Computed values

| crystal | symmetry | system | theory | remark | result | lab value |
|---|---|---|---|---|---|---|
| HfV | P-6m2 | at 20 GPa | LDA (VWN) | - | density of states within about 0.2 eV of the Fermi level 1.700 states/eV per atom; mean Fermi velocity 2.344 10⁵ m/s; largest spin moment on one atom 0.000 μB | - |
| WPCl | - | sheet | DFT-PBE | doubtful | electron affinity 5.51 eV | - |
| Ti2SSe3 | - | sheet | DFT-PBE | doubtful | work function 5.31 eV | - |
| Fe3CoPt2 | P3m1 | - | MS2 | - | net magnetic moment 1.82 μB per atom | - |
| Mn2ZnTe3 | P-3m1 | - | DFT (r2SCAN) | - | density of states within about 0.2 eV of the Fermi level 0.438 states/eV per atom; spin polarisation near the Fermi level 13.83 %; largest spin moment on one atom 4.180 μB | - |
| ordered In0.75Ga0.25Te | P3m1 | - | PBE+D3(BJ) | - | formation energy -0.26 eV per atom | - |
| Nb2WMoSe8 | Pmm2 | -2.25% uniaxial strain along [001] | r2SCAN+D3(BJ) | doubtful: the average over energy may be far from the value at the Fermi level itself, and can even change the other way | density of states within about 0.4 eV of the Fermi level 0.432 states/eV per atom | - |
| TiTaVSi6 | P2 | - | AM05 | - | formation energy -0.66 eV per atom | - |
| LuMgAlC2 | P-4m2 | - | optB88-vdW | doubtful: it includes the strain energy of another functional's geometry | formation energy 0.02 eV per atom | - |
| In6PAs5 | Cm | -1.5% biaxial strain in the (100) plane | DFT (r2SCAN) | - | longest distance from As to its first shell of neighbours 2.637 Å; strain normal to the (100) plane 1.623 % | - |
| ordered Sn0.75Ge0.25Se | P4/mmm | - | DFT-PBEsol | - | volume 25.0 Å³ per atom | - |
| TaNbMo2S8 | Pm | -3.6% uniaxial strain along [010], other dimensions held | r2SCAN+rVV10 | - | density of states within about 0.4 eV of the Fermi level 0.464 states/eV per atom | - |
| PtSn4 | Ccce | +0.5% biaxial strain in the (001) plane | PET-OMat-S (machine-learned potential) | - | energy relative to the unstrained cell 0.315 meV/atom; mean in-plane stress, positive in tension 0.416 GPa | - |
| W3Ta | P2/m | - | PET-OMAD-S (machine-learned potential) | - | formation energy -0.05 eV per atom | - |
| TaNbO5 | Pmc21 | -1.5% uniaxial strain along [100] | DFT-PBE | doubtful | mean electron effective mass 0.66 electron masses | - |
| ordered Cd0.25Zn0.75S | P3m1 | -2.4% uniaxial strain along [1-100] | DFT-PBEsol | - | mean transverse strain 0.753 % | - |
| NiFe | Pm-3m | at 5 GPa | revPBE | - | net magnetic moment 1.74 μB per atom | Fe0.5Ni0.5 (alloy, Fm-3m) at ambient pressure: saturation moment per atom = 1.65 μB (magnetisation) |
| GdN (gadolinium(III) nitride) | Fm-3m | +1% biaxial strain in the (110) plane | DFT-PBE | - | volume 15.7 Å³ per atom | unstrained GdN (Fm-3m): volume = 15.62 Å³/atom (diffraction) |
| Au4PbSnP4 | Amm2 | at 4 GPa | DFT-PBE | - | lattice constant a 11.21 Å; lattice constant b 3.200 Å; lattice constant c 11.39 Å; density 10.06 g/cm³; mean distance to the nearest neighbour 2.381 Å; shortest distance from Sn to its first shell of neighbours 2.843 Å | - |
| Ti4HfCN4 | R3m | -0.75% biaxial strain in the (0001) plane | PET-OMat-S (machine-learned potential) | - | volume 10.1 Å³ per atom | - |
| Zr4Al3 | P6/mmm | +1.2% biaxial strain in the (0001) plane | DFT (r2SCAN) | - | volume 20.0 Å³ per atom | - |
| InS (indium(II) sulfide) | - | free-standing 2D crystal, +1.5% uniaxial strain in its plane, at right angles to a shortest lattice vector, other dimensions held | DFT-PBE | - | lowest optical phonon at the zone centre (negative if imaginary) 42.25 cm⁻¹ | - |
| GeInSbS4 | I-4m2 | - | revTPSS | - | density of states within about 0.2 eV of the Fermi level 0.102 states/eV per atom | - |
| La2FeAlO6 | P4/mmm | - | DFT (LDA) | - | lattice constant a 3.742 Å; lattice constant c 7.544 Å; density 7.177 g/cm³; mean distance to the nearest neighbour 2.025 Å | - |
| Ba2ZrSnO6 | P4/mmm | -3% uniaxial strain along [001] | HSE06@PBE | - | calculated smallest direct gap 4.658 eV | unstrained BaZr0.5Sn0.5O3 (alloy, Pm-3m): band gap = 4.2 eV (UV-vis diffuse reflectance at room temperature) |
| cubic BaTiO3 | Pm-3m | +1% biaxial strain in the (001) plane | WC | - | calculated smallest direct gap 1.832 eV | unstrained BaTiO3 (Pm-3m): band gap = 3.41 eV (thermal gap from high-temperature equilibrium conductivity (above 600 C), conductivity minimum vs PO2) |
| cubic rhenium(VI) oxide | - | +2% uniaxial strain along [001] | MACE-MPA-0 (machine-learned potential) | - | lowest optical phonon at the zone centre (negative if imaginary) 145.0 cm⁻¹ | - |
| CdSeMoO6 | - | free-standing 2D crystal, +3% biaxial strain in its plane | DFT (r2SCAN) | - | electron affinity 5.27 eV | - |
| GeZrO4 | R-3m | - | r2SCANh | - | calculated band gap 2.78 eV | - |
| MnCoPt3Pd3 | P-4m2 | - | DFT-PBEsol | - | density of states within about 0.2 eV of the Fermi level 1.329 states/eV per atom; spin polarisation near the Fermi level -34.83 %; largest spin moment on one atom 3.961 μB | - |
| CuPt-ordered In0.5Ga0.5P | - | - | HSE06@PBE | - | calculated band gap 1.48 eV | band gap = 1.85 eV (CuPt-ordered, 298 K, ordered alloy, smallest gap observed) |
| SrFeNO2 | P4/mmm | - | DFT-PBEsol | - | volume 11.0 Å³ per atom | - |